Simulation summary

cubic nickel (space group Fm-3m)
functional: PBEsol
elastic constant C12: 183.2 GPa
elastic constant C44: 148.8 GPa
largest spin moment on one atom: 0.653 μB
Poisson's ratio (Hill average): 0.296
longitudinal speed of sound in a polycrystal: 6.282 km/s
transverse speed of sound in a polycrystal: 3.383 km/s
measured: C12 = 147 GPa (single crystal, bulk value, ultrasonic), C44 = 122 GPa (fcc, single crystal), ordered moment = 0.6 μB (for Ni, reduced to saturation at 0 K), Poisson's ratio = 0.31 (polycrystal, 295 K), longitudinal speed of sound = 6.04 km/s (polycrystal, 295 K), transverse speed of sound = 3 km/s (polycrystal, 295 K)

rhombohedral InBGaAl2P5 (space group R3m)
functional: PBEsol
lowest optical phonon at the zone centre (negative if imaginary): 48.21 cm⁻¹